Q: What does PBEsol give for a (111) slab of Cu2O (copper(I) oxide) [Pn-3m, #224] (7.3 Å film)?
A: The ionization potential is 4.87 eV.
Experiment gives it an ionisation energy of 5.62 eV (cuprite, simple cubic, (111) face, 300 K, photoemission with 6 eV laser light).

Q: What does PBE give for a (110) slab of chalcopyrite copper gallium selenide [I-42d, #122] (4.0 Å film)?
A: The ionization potential is 5.55 eV.

Q: What does PBE+rVV10L give for a (010) slab of Ga2AlAs3 [Imm2, #44] (6.0 Å film)?
A: The ionization potential is 5.21 eV.

Q: What does WC give for a (110) slab of In2NP [Pmc21, #26] (6.6 Å film)?
A: The ionization potential is 5.17 eV.

Task: estimate the r2SCAN result for the (11-20) surface of alpha-GeTe [R3m] (4.2 Å film).
Answer: ionization potential 4.83 eV

Q: What does r2SCAN give for a (001) slab of CdSb (cadmium antimonide) [Pbca, #61] (4.4 Å film)?
A: The ionization potential is 4.66 eV.

Task: estimate the vdW-DF-cx result for a (10-10) slab of wurtzite aluminum nitride [P63mc, #186] (10.8 Å film).
Answer: ionization potential 5.68 eV
Experimentally, AlN (P63mc) has an ionisation energy of 9.5 eV (air-exposed epitaxial film, unchanged after sputter and anneal, synchrotron ARUPS).

Task: estimate the r2SCAN result for a (11-20) slab of ordered Ge0.75Si0.25 [P3m1, #156] (11.8 Å film, hydrogen-capped).
Answer: ionization potential 4.56 eV

Q: What does PBEsol+D3(BJ) give for the (010) surface of SiO2 [Cc] (4.3 Å film)?
A: The ionization potential is 8.07 eV.
In experiments on SiO2 (amorphous), the ionisation energy is 9.4 eV.

Q: What does LDA give for a (11-20) slab of ordered Cd0.5Zn0.5S [P3m1, #156] (8.0 Å film)?
A: The ionization potential is 6.36 eV.

Task: estimate the PBEsol result for a (10-10) slab of cinnabar (mercuric sulfide) (11.9 Å film).
Answer: ionization potential 5.91 eV
Experimentally, HgS (phase not stated) has an ionisation energy of 5.9 eV (photoelectric threshold).

Task: estimate the optB88-vdW result for a (111) slab of diamond (carbon) (12.3 Å film, hydrogen-capped).
Answer: ionization potential 3.62 eV